When alpha-Zn3P2 (+1% biaxial strain in the (100) plane) is calculated with DFT-PBEsol, the volume per atom is 18.1 Å³ per atom. Experimentally, unstrained Zn3P2 (P42/nmc) has a volume of 18.59 Å³/atom (diffraction). We ran DFT-PBE on orthorhombic Ag3Cu3SnSb (space group Pmm2) and found that its volume per atom is 17.4 Å³ per atom. When TaNbN2 (space group P4/mmm) is calculated with DFT-PBE, the volume per atom is 10.8 Å³ per atom. When NiO (space group P63/mmc) is calculated with PET-OMat-S (machine-learned potential), the volume per atom is 9.5 Å³ per atom. As measured, NiO (Fm-3m) has a volume of 9.08 Å³/atom (diffraction). We ran DFT-PBE on rhombohedral Bi (space group R-3m) and found that its volume per atom is 36.8 Å³ per atom. In experiments on Bi (R-3m), the volume is 35.39 Å³/atom (diffraction). We ran DFT-PBE on tetragonal Mg2Ni8P (space group P4/mmm) and found that its volume per atom is 12.0 Å³ per atom. When trigonal Mo2S2SeTe (space group P3m1) (+2% uniaxial strain along [0001]) is calculated with PBE+D2, the volume per atom is 20.8 Å³ per atom. When marcasite-type RuAs2 (space group Pnnm) is calculated with DFT-PBE, the volume per atom is 17.3 Å³ per atom. In the lab, it shows a volume of 16.61 Å³/atom (diffraction). When orthorhombic NbTi3Si2Ge2 (space group Pmmm) is calculated with DFT-PBE, the volume per atom is 15.8 Å³ per atom. We ran PET-OMAD-S (machine-learned potential) on Mo2PtAg (space group Pmm2) and found that its volume per atom is 15.2 Å³ per atom. When GdCu6Zn2In4 (space group Immm) is calculated with PBE+U, the volume per atom is 16.9 Å³ per atom. We ran RPBE on chalcopyrite CuGaSe2 (space group I-42d) and found that its volume per atom is 24.6 Å³ per atom. When it is measured, the volume is 21.76 Å³/atom (293 K, diffraction). We ran PET-OMat-S (machine-learned potential) on hexagonal Hf6AlBSb (space group P-6) and found that its volume per atom is 19.5 Å³ per atom. We ran DFT-PBEsol on hexagonal TiC (space group P6_3/mmc) (+1% biaxial strain in the (10-10) plane) and found that its volume per atom is 11.9 Å³ per atom. In experiments on unstrained TiC (Fm-3m), the volume is 10.13 Å³/atom (diffraction). We ran DFT-PBEsol on hexagonal CaCo2Zn9 (space group P6/mmm) (-3.6% biaxial strain in the (0001) plane) and found that its volume per atom is 14.6 Å³ per atom. We ran PET-MAD-S 1.6 (machine-learned potential) on monoclinic AlCu (space group P2_1/m) (+2% biaxial strain in the (010) plane) and found that its volume per atom is 13.8 Å³ per atom. Measurements on unstrained AlCu (C2/m) find a volume of 14.03 Å³/atom (diffraction). We ran DFT-r2SCAN on Li3Bi (space group Fm-3m) (at 2 GPa) and found that its volume per atom is 17.9 Å³ per atom. We ran DFT-PBEsol on cubic Na3Bi and found that its volume per atom is 27.4 Å³ per atom. When 4H-SiC (space group P63mc) (at 3 GPa) is calculated with DFT-PBEsol, the volume per atom is 10.2 Å³ per atom. In the lab, SiC (R3m) at ambient pressure shows a volume of 10.35 Å³/atom (diffraction). When monoclinic GeSi2N4 (space group P2_1/m) (+2% uniaxial strain along [010]) is calculated with DFT-PBEsol, the volume per atom is 11.2 Å³ per atom. We ran SevenNet-l3i5+D3(BJ) (machine-learned potential) on tetragonal YTaO4 (space group P-4m2) and found that its volume per atom is 11.3 Å³ per atom. In the lab, YTaO4 (P2/c) shows a volume of 12.21 Å³/atom (diffraction). When monoclinic RuNiSi2 (space group P2_1) is calculated with DFT-PBEsol, the volume per atom is 12.0 Å³ per atom. We ran SCAN on monoclinic TaCr3VN5 (space group Cm) and found that its volume per atom is 8.7 Å³ per atom. When tetragonal GeBiSbTe4 (space group I-4m2) is calculated with WC, the volume per atom is 31.8 Å³ per atom. We ran rigid-ion Morse (force field) on rhombohedral MgNiFe4O8 (space group R3m) (-2.4% biaxial strain in the (0001) plane) (remark: not the ground state) and found that its volume per atom is 9.8 Å³ per atom. When CaSrTi2O6 (space group Pmm2) (+0.75% uniaxial strain along [100]) is calculated with PBE+U, the volume per atom is 12.3 Å³ per atom. When rhombohedral CoPd (space group R-3m) is calculated with MEAM (force field), the volume per atom is 13.2 Å³ per atom. We ran DFT-PBEsol on orthorhombic Pt3Zn3Sn2 (space group Pmm2) (-2% uniaxial strain along [100]) and found that its volume per atom is 16.3 Å³ per atom. When tetragonal GaAl2 (space group I4/mmm) (at 4 GPa) is calculated with DFT-PBEsol, the volume per atom is 15.7 Å³ per atom. We ran DFT-PBE on rhombohedral InAlO3 (space group R3c) (-2% biaxial strain in the (0001) plane) and found that its volume per atom is 10.3 Å³ per atom. When rhombohedral Ge3Si (space group R-3m) is calculated with Tersoff (force field), the volume per atom is 21.9 Å³ per atom. When monoclinic InGa (space group C2/m) is calculated with RPBE, the volume per atom is 25.0 Å³ per atom.